alpha-cristobalite silicon dioxide in P4_32_12, no. 96, at 5 GPa
functional: PBEsol
volume: 12 Å^3/atom
experiment: SiO2 (P41212) at ambient pressure: volume = 14.36 Å³/atom (301 K, diffraction)

Ge (germanium) in Cmcm, no. 63
functional: GFN1-xTB (tight binding)
volume: 26 Å^3/atom
experiment: Ge (Fd-3m): volume = 22.63 Å³/atom (diffraction)

RuCo3Si4 in R3
functional: MACE-MPA-0 (machine-learned potential)
volume: 11 Å^3/atom

Sc2BN3 in Immm
functional: PBE
volume: 10 Å^3/atom

AgAuSe in Cmcm
functional: optB88-vdW
remark: doubtful: it relaxed to a cell whose proportions differ from the given one's by over 8%
volume: 22 Å^3/atom

GaAlP2 in P3m1, at 2 GPa
functional: PBEsol
volume: 20 Å^3/atom

GaAlN2 in P3m1, +0.8% biaxial strain in the (0001) plane
functional: PET-MAD-S 1.6+D3(BJ) (machine-learned potential)
volume: 11 Å^3/atom

hcp iridium, -1.5% biaxial strain in the (11-20) plane
functional: MEAM (force field)
volume: 14 Å^3/atom
experiment: unstrained Ir (Fm-3m): volume = 14.15 Å³/atom (diffraction)

AgSi3 in P6_3/mmc, no. 194
functional: MACE-MPA-0 (machine-learned potential)
volume: 16 Å^3/atom

As3LaO8 in Cm, no. 8
functional: MACE-MPA-0 (machine-learned potential)
volume: 14 Å^3/atom

Ag6Co5Ni in P3m1, no. 156
functional: PET-OMat-S (machine-learned potential)
volume: 14 Å^3/atom

Pd4SiGe3 in Pm
functional: r2SCAN
volume: 16 Å^3/atom